Calculated properties

* Ni$_3$Pt$_2$Fe$_5$ in P4/mmm, -0.5% biaxial strain in the (001) plane: PET-OMat-S (machine-learned potential) volume 12 Å³/atom
* Cd$_3$B$_2$Ge$_3$C$_2$ in P$\bar{6}$m2: PBE density of states within about 0.2 eV of the Fermi level 0.330 states/eV per atom
* Ta$_2$TiPbSe$_8$ in Cm, +2.4% biaxial strain in the (001) plane, other dimensions held: PBEsol mean distance to the nearest neighbour 2.476 Å, shortest distance from Se to its first shell of neighbours 2.362 Å, longest distance from Se to its first shell of neighbours 2.688 Å
* NbTaP$_2$ in Pc, -3% biaxial strain in the (001) plane: PBEsol energy relative to the unstrained cell 38.00 meV/atom, mean in-plane stress, positive in tension -13.16 GPa
* SnGa$_2$Cd$_3$O$_8$ in Cm, +2% biaxial strain in the (100) plane, other dimensions held: PBE calculated band gap 0.3 eV
* Pt7NiGeSi7 in Pm, +1.2% uniaxial strain along [010]: PBE volume 15 Å³/atom
* InS in C2/m, +3% biaxial strain in the (010) plane: PBE+D3(BJ) longest distance from In to its first shell of neighbours 2.842 Å, strain normal to the (010) plane -1.766 %
* alpha-GaLiO$_2$ in R$\bar{3}$m: WC (remark: doubtful) hole mass (harmonic mean over directions) 1.510 m_e
* GaSc$_2$Y$_3$N$_6$ in P2/m: PBEsol (remark: doubtful: the gap is so narrow that the bands may be inverted) hole mass (harmonic mean over directions) 0.356 m_e
* Ta$_2$SnMgO$_8$ in Amm2, -1% biaxial strain in the (010) plane: PBE hole mass (harmonic mean over directions) 1.527 m_e, energy relative to the unstrained cell 1.497 meV/atom, mean in-plane stress, positive in tension -1.544 GPa
* zircon-type LuPO$_4$: PBEsol volume 11 Å³/atom; vs lab value: volume 11.45 Å³/atom (diffraction)
* antiperovskite SnCo$_3$C: PBEsol energy of formation -0.1 eV/atom
* Ga$_2$NP in P3m1: PBEsol density of states within about 0.2 eV of the Fermi level 0.083 states/eV per atom
* NiAs-type BiNi, -1.6% biaxial strain in the (11-20) plane: PBEsol volume 19 Å³/atom
* Mn$_3$B$_2$O$_6$ in Pnnm: PBE+U largest spin moment on one atom 4.640 μB
* SnGeSi$_2$O$_8$ in Immm: mBJ mean electron mass 0.37 m_e